francium thallium tantalum oxide Fr₂TlTaO₄ (Imm2), neutral thallium vacancy (V_Tl), cell size N_atoms = 32
functional: r2SCAN meta-GGA
total spin moment per cell: 1 μ_B
maximum spin magnetic moment on a single atom: 0.168 μ_B

cadmium zinc sulfide Cd₂Zn₃S₅ (Cm)
functional: DFT (PBEsol)
volume per atom: 21 Å³ per atom

TiNbWAl₉ intermetallic (Cm), neutral aluminum vacancy (V_Al) (next to 8 Al, 3 Nb and 1 Ti), 36-site supercell, all Δμ = 0 relative to the elemental phases
functional: DFT-LDA
remark: doubtful: it includes the strain energy of another functional's geometry
defect formation energy: 2.6 eV

lanthanum manganese zinc nitride La₂MnZnN (P4/mmm), neutral zinc-on-lanthanum antisite (Zn_La), 30-site supercell, all Δμ = 0 relative to the elemental phases
functional: r2SCAN+rVV10
remark: doubtful: it includes the strain energy of another functional's geometry
defect formation energy: 2.8 eV

Au7Zn2Ga2 (Imm2), (010) surface, 12.4 Å film
functional: r2SCAN meta-GGA
workfunction: 4.8 eV

magnesium ruthenium hydride Mg₂RuH₆ (Fm3̄m), (111) slab, 7.6 Å thick
functional: HSE12
calculated lowest direct band-gap energy E_dir: 4.901 eV

bismuth indium sulfide BiInS₃ (Pnma)
functional: DFT (PBEsol)
minimum optical phonon frequency ω_min at the Γ point (imaginary modes negative): 18.58 1/cm

indium gallium antimonide InGa₆Sb₇ (P1), neutral antimony vacancy (V_Sb) (site 4 of 4), 28-site supercell, all Δμ = 0 relative to the elemental phases
functional: r2SCAN meta-GGA
defect formation energy: 2.8 eV

MgSc₄PdCu₂ intermetallic (R3̄m), (112̄0) slab, 7.0 Å thick
functional: DFT (PBEsol)
workfunction: 3.7 eV

Sc₂Ir intermetallic (Fd3̄m)
functional: sX-LDA
density of states within about 0.4 eV of the Fermi energy: 0.678 states/eV per atom

Ca₂YGa₆ intermetallic (P6/mmm), (101̄0) slab, 19.0 Å thick
functional: r2SCAN meta-GGA
workfunction: 4.1 eV

Hg₂S₄SeZn₃ (Cm)
functional: BEEF-vdW
remark: doubtful: it includes the strain energy of another functional's geometry
formation enthalpy: -0.5 eV/atom

SSeSn (C2/m)
functional: rVV10
remark: doubtful
average electron effective mass: 0.16 m_0

barium osmium iron oxide BaOsFeO₆ (P312), (112̄0) slab, 10.2 Å thick
functional: HSE06 hybrid DFT
remark: doubtful
calculated bandgap: 1.1 eV

lanthanum ruthenium iridium boride LaRuIrB₂ (I4̄m2), (100) slab, 3.9 Å thick
functional: r2SCAN meta-GGA
mean nearest-neighbour distance: 2.183 Å
z_max − z_min of the slab's atomic positions: 2.267 Å
separation of the closest pair of atoms: 2.006 Å

Li3NbO4 (I-43m), Ga substituting for Nb, 1 in 4
functional: DFT-LDA
remark: doubtful: it includes the strain energy of another functional's geometry
substitutional energy: 8.3 eV

Cl₂IRbSn (P1̄)
functional: r2SCAN+SOC
remark: doubtful
directionally averaged hole effective mass (harmonic mean): 0.555 m_0

Pd₅Au intermetallic (C2/m), (010) slab, 16.6 Å thick
functional: r2SCAN meta-GGA
specific surface energy: 1.8 J/m2

SSe₃SnTa, 2D slab
functional: WC
density of states within about 0.4 eV of the Fermi energy: 0.332 states/eV per atom

IrRh₄ intermetallic (I4/m), (110) slab, 12.7 Å thick
functional: r2SCAN+D3(BJ)-ATM
workfunction: 4.6 eV

silver indium sulfide AgInS₂ (Pna2₁), (100) slab, 14.0 Å thick
functional: HSE06 hybrid DFT
calculated lowest direct band-gap energy E_dir: 1.750 eV
experiment: bulk AgInS2 (Pna21): band gap 1.98 eV (300 K, polarized electroreflectance)

zinc oxide ZnO (Pnma), (001) slab, 5.2 Å thick
functional: DFT (PBEsol)
calculated bandgap: 1.4 eV
experiment: bulk ZnO (phase not stated): band gap 3.37 eV (direct, bulk, approximate)

molybdenum phosphide MoP (I4₁md), (110) slab, 4.5 Å thick
functional: BEEF-vdW
calculated bandgap: 0.0 eV
experiment: bulk MoP (P-6m2): band gap 0 eV (a metal, no gap)

Pb₄SSe₄Sn (C2/m)
functional: HISS
calculated lowest direct band-gap energy E_dir: 0.643 eV